We ran HSE06 on Ag2TiSTe2 (space group Cmc2_1) (remark: doubtful: a reported test of magnetic order or of stability may not show what is said of it) and found that its computed band-gap energy is 0.47 eV. When Al4NP2As (space group Pmm2) is calculated with HISS+SOC, the computed minimum direct energy gap is 1.870 eV. When Rb2AcYTe2S2 (space group P2/m) is calculated with PBEsol (remark: doubtful), the me* is 0.44 m_e. We ran r2SCAN on Li3Tl (space group Fm-3m) (remark: without LO-TO splitting) and found that its highest-frequency Γ mode without LO–TO splitting is 348 cm-1. We ran LDA on carborundum (SiC) (space group I2_12_12_1) and found that its ΔEf is 0.55 eV per atom. In the lab, SiC (cubic, beta, F-43m) shows a formation enthalpy of -65.3 kJ/mol (298.15 K). When B2 PdCu (space group Pm-3m) (under 12 GPa) is calculated with r2SCAN, the computed band-gap energy is 0.00 eV. Measurements on PdCu (Pm-3m) at ambient pressure find a band gap of 0 eV (metallic, no gap). We ran DD-RSH-CAM on YTlSe2 (space group P63/mmc) and found that its computed minimum direct energy gap is 2.944 eV. When ordered Cd0.4Zn0.6S0.6Se0.4 (space group Imm2) is calculated with Stillinger-Weber (force field), the lowest zone-centre optic mode frequency (negative when imaginary) is 54.64 cm-1. We ran PBEsol on Ni2In-type MnCoGe (uniaxial [11-20] strain of -3%) and found that its density of states within about 0.2 eV of the Fermi energy is 0.773 states/eV per atom, its spin polarization near the Fermi level is -9.47 %, its largest local spin magnetic moment μ_spin is 2.420 Bohr magnetons, its strain energy per atom is 8.652 meV per atom and its axial stress under uniaxial loading (tensile positive) is -7.759 GPa. Experimentally, MnCoGe (hexagonal Ni2In-type, P63/mmc) has an ordered moment of 2.4 μB (for Mn, NMR). When ZrPt5As (space group P4/mmm) is calculated with r2SCAN, the ρ(300 K) is 55.3 μΩ-cm. When Sr2AsBr (space group R-3m) (+3.6% biaxial strain parallel to (0001), zero out-of-plane strain) is calculated with r2SCAN, the lowest zone-centre optic mode frequency (negative when imaginary) is 48.96 cm-1, the orientationally averaged electronic relative permittivity εr,∞ is 4.936 and the polarization-averaged long-wavelength refractive index is 2.222. We ran rigid-ion Morse (force field) on LiNbO3-type zinc metagermanate and found that its V/N is 9.4 Å³/atom. We ran HSE06 on Rb2YSbTe4 (space group P2/m) and found that its computed band-gap energy is 1.71 eV. We ran PET-OMat-S (machine-learned potential) on MgHf2Pd3 (space group P4/mmm) and found that its lowest zone-centre optic mode frequency (negative when imaginary) is 52.63 cm-1. When BeHg3TeS3 (space group R3m) (-0.8% uniaxial strain along [1-100]) is calculated with HSE06, the length of lattice vector a is 8.102 Å, the unit-cell parameter c is 10.33 Å, the mass density is 7.038 g/cm3, the avg. NN distance rNN is 2.308 Å, the minimum distance from Hg to its nearest neighbors is 2.486 Å and the longest Hg bond length in the first coordination shell is 2.737 Å. When PdCu2Sn4 (space group R-3m) is calculated with r2SCAN+SOC, the ΔEf is -0.10 eV per atom. We ran evGW@r2SCAN on Sr2IrH5 (space group I4mm) (uniaxial [001] strain of +1.2%) and found that its computed minimum direct energy gap is 1.869 eV. We ran GFN1-xTB (tight binding) on SnSi5 (space group Imm2) (remark: without LO-TO splitting) and found that its highest-frequency Γ mode without LO–TO splitting is 479 cm-1. When velikite (Cu2HgSnS4) (uniaxial [110] strain of -1%) is calculated with PBEsol, the strain energy per atom is 0.485 meV per atom and the axial stress under uniaxial loading (tensile positive) is -0.735 GPa. When Sr2AgAl (space group C2) is calculated with MACE-MPA-0 (machine-learned potential) (remark: doubtful: it relaxed to a cell whose proportions differ from the given one's by over 8%), the V/N is 33.0 Å³/atom. We ran PBEsol on ZnCd3Sb4P4 (space group P1) and found that its ΔEf is 0.00 eV per atom. When Ge2Pb7C (space group R3m) is calculated with r2SCAN, the density of states within about 0.2 eV of the Fermi energy is 0.244 states/eV per atom. We ran HISS on Ta2HfC2Si (space group I4mm) and found that its V/N is 14.4 Å³/atom. We ran PBEsol on NbZr2CN2 (space group I4mm) and found that its ΔEf is -1.38 eV per atom.